Calculated properties

triclinic ScAlGa6O12 (scandium aluminum gallium oxide) (space group No. 1), Va_{O}^× (site 3 of 12), pure-element reservoirs, 40-atom supercell by SevenNet-l3i5 (machine-learned potential) => defect formation enthalpy ΔH_f 4.06 eV
trigonal Sn3N4 (tin nitride) (space group No. 159) by DFT-PBEsol => formation energy 0.23 eV atom⁻¹
fluorite-type F2Sr, (110) slab, slab thickness = 10.0 Å by DFT (LDA) => calculated bandgap 5.70 eV
trigonal ZrTiS4 (zirconium titanium sulfide) (space group No. 164), Zr_{Ti}^×, pure-element reservoirs, 24-atom supercell by SCAN (remark: doubtful: it includes the strain energy of another functional's geometry) => defect formation enthalpy ΔH_f -0.76 eV
trigonal NbS3TeZr (space group No. 156) by PBE+D3(BJ) => electronic DOS in a window of about ±0.4 eV centered on the Fermi energy 0.750 states/eV per atom
hexagonal MgS (magnesium sulfide) (space group No. 186), (10-10) slab, slab thickness = 10.3 Å by HSE06@PBE => VBM depth below vacuum 6.80 eV
Ag, (111) film, around 12 angstroms thick, outermost silver swapped out for gold by revPBE => electronic DOS in a window of about ±0.2 eV centered on the Fermi energy 0.288 states/eV per atom
triclinic GeSSe3Sn (space group No. 1) by DFT-PBEsol => calculated bandgap 1.31 eV
rhombohedral B2NP (space group No. 160), Si_{P}, 1 out of 7 by DFT-r2SCAN => substitution energy E_sub 2.07 eV
orthorhombic B2Ru by DFT-PBEsol => formation energy -0.31 eV atom⁻¹
δ-Pd2Al3 (space group P-3m1), Zn substituting for Al (6-fold site), 1 in 18 by DFT-PBE => substitution energy E_sub 0.63 eV
triclinic FO19Sc4Si4Y4 (space group No. 1) by DFT-PBEsol => largest local magnetic moment (spin contribution) 0.198 μB
Ni6TlAlN2 (space group P4/mmm), Zn substituting for Ni (12-fold site), 8.33% Zn by DFT-PBEsol => cell length a 3.810 Å, lattice parameter c 7.688 Å, average bond length at the dopant site (2 nearest neighbors) 1.992 Å, change in cell volume per atom 2.567 %
VCoSi (vanadium cobalt silicide), (110) film, around 12 Å in thickness, indices relative to the ordered structure's axes, outermost Si exchanged for Ga by DFT-PBE => E_vac − E_F 4.46 eV
rhombohedral SnBiInTe4 (tin bismuth indium telluride) (space group No. 160), sheet, 2 layers thick by DFT (LDA) => cleavage energy E_cl 0.38 J/m2
Ga3NAs2 (space group Cm) by DFT (LDA) => volume 18.1 Å^3/atom
sphalerite (SZn) by Stillinger-Weber (force field) => volume 19.7 Å^3/atom [expt.: volume 20.51 Å³/atom (diffraction)]
rock salt CHf (space group No. 225), (110) slab, slab thickness = 9.7 Å by DFT-PBEsol (remark: doubtful: it includes the strain energy of another functional's geometry) => γ_surf 3.95 J/m2 [expt.: CHf (phase not stated): mean surface energy 2.13 J/m² (1723 K, multiphase equilibrium)]
InAl3N4 (space group P3m1), (11-20) surface, 8.0 Å film by r²SCAN+D4 => VBM depth below vacuum 5.50 eV
rhombohedral CNiO3 (space group No. 167) by DFT (LDA) => largest local magnetic moment (spin contribution) 1.492 μB [expt.: ordered moment 1.9 μB (for Ni, at 4.5 K, by neutron diffraction, on a powder)]
tetragonal BaSrO20 (barium strontium oxide) (space group No. 89) by PBE+D3(BJ) => calculated density 3.026 g/cc, mean nearest-neighbor separation 1.400 Å, cell length a 5.729 Å, lattice parameter c 9.111 Å, average distance from Ba to its 8 nearest neighbors 2.776 Å, average distance from Sr to its 8 nearest neighbors 2.625 Å
rhombohedral TiNiSi4 (titanium nickel silicide) (space group No. 166), (11-20) slab, slab thickness = 5.5 Å by DFT-PBE (remark: doubtful: it includes the strain energy of another functional's geometry) => γ_surf 1.47 J/m2
trigonal In2Ga3YN6 (indium gallium yttrium nitride) (space group No. 156), C_{N} (site 1 of 6), doped with 16.7% carbon by DFT-PBEsol (remark: doubtful) => total magnetization of the cell 0.210 μB, largest local magnetic moment (spin contribution) 0.095 μB
In2AlAs3 (space group P3m1), (11-20) surface, 6.3 Å film by DFT-PBE (remark: doubtful: it includes the strain energy of another functional's geometry) => γ_surf 0.51 J/m2
GaAl2P3 (space group I-4m2), (100) surface, 7.7 Å film by DFT-PBEsol => electron affinity χ 4.40 eV
β-MnO2, (001) slab, slab thickness = 5.8 Å by DFT-PBE (remark: not the ground state) => magnetic moment 1.00 Bohr magnetons per atom
HfZrSe4 (space group I-4m2), (100) surface, 10.5 Å film by DFT-PBEsol => electron affinity χ 5.29 eV
C49 Ge2Hf, Hf_{i}^×, 30-atom supercell, Ge-rich conditions by PET-OMat-S (machine-learned potential) => defect formation enthalpy ΔH_f 4.95 eV
monoclinic ZrTi3Si8 (zirconium titanium silicide) (space group No. 8), Si_{Ti}^× (site 1 of 2), pure-element reservoirs, 24-atom supercell by LAK (remark: doubtful: it includes the strain energy of another functional's geometry) => defect formation enthalpy ΔH_f 5.15 eV
orthorhombic WC (tungsten carbide) (space group No. 63), (001) slab, slab thickness = 8.9 Å by DFT-r2SCAN => E_vac − E_F 4.61 eV [expt.: WC (P-6m2): work function 3.6 eV (Richardson value, A = 2.7 A/cm2K2, thermionic emission)]
hexagonal BN (space group No. 187), sheet, 3 layers thick by DFT-PBE => electron affinity χ 1.33 eV [expt.: BN (cubic, F-43m): electron affinity -0.3 eV]
monoclinic C2N3Ti5 (space group No. 12), Pb_{Ti} (next to 4 C and 2 N), 1 out of 15 by DFT-r2SCAN => electronic DOS in a window of about ±0.4 eV centered on the Fermi energy 0.352 states/eV per atom